DFT results

PBEsol predicts that MgZrRuRh (F-43m, cubic) has a volume per atom of 15.8 Å3/atom.
optB88-vdW gives La₂Y₂O₄I₃Br (I4mm, tetragonal) a volume per atom of 24.7 Å3/atom.
LDA gives Pb₂SnS₃ (Pmmn, orthorhombic) a volume per atom of 24.2 Å3/atom.
r²SCAN+D3(BJ)-ATM predicts that C₁₇H₂₂B₁₀ (P-1, triclinic) (at 1 GPa) (remark: doubtful: the cell isn't fully relaxed) has a volume per atom of 8.5 Å3/atom. In experiments on C17H22B10 (P-1) at ambient pressure, the volume is 9.63 Å³/atom (293 K, diffraction).
PET-OMat-S (machine-learned potential) gives AgCr₄MnSe₈ (F-43m, cubic) (-1.6% (001) biaxial strain) a volume per atom of 21.4 Å3/atom.
PET-OMat-S (machine-learned potential) gives AuIn₅ (Cmmm, orthorhombic) a volume per atom of 25.7 Å3/atom.
rMS-RPBEl predicts that CaCoGe (Pnma, orthorhombic) (at 6 GPa) has a volume per atom of 16.6 Å3/atom.
PET-OMAD-S (machine-learned potential) predicts that GeSb2S4 (I-4m2) has a volume per atom of 22.4 Å3/atom.
HSE06 gives Au2HgSiS3Se (Cm) a volume per atom of 24.9 Å3/atom.
PBEsol gives Cu2B2S3Se (Pc) (-1.5% uniaxial strain along [100]) a volume per atom of 14.4 Å3/atom.
PBEsol predicts that Nb₆WFe (Amm2, orthorhombic) has a volume per atom of 16.3 Å3/atom.
HSE06 gives CuGaSnSe4 (I-4) (+2% biaxial strain in the (001) plane) a volume per atom of 25.9 Å3/atom.
PBEsol predicts that Hf5Co (Cmmm) has a volume per atom of 19.1 Å3/atom.
HSE06 predicts that La₄Bi₃Te (P2/c, monoclinic) (+0.5% (100) biaxial strain) has a volume per atom of 35.9 Å3/atom.
MACE-MPA-0+D3(BJ) (machine-learned potential) predicts that NaLi₂Rh₃Te₆ (R-3, rhombohedral) has a volume per atom of 21.9 Å3/atom.
r2SCAN predicts that SbGaCl₆ (R-3, rhombohedral) has a volume per atom of 24.4 Å3/atom. In experiments on SbGaCl6 (P21/c), the volume is 29.48 Å³/atom (diffraction).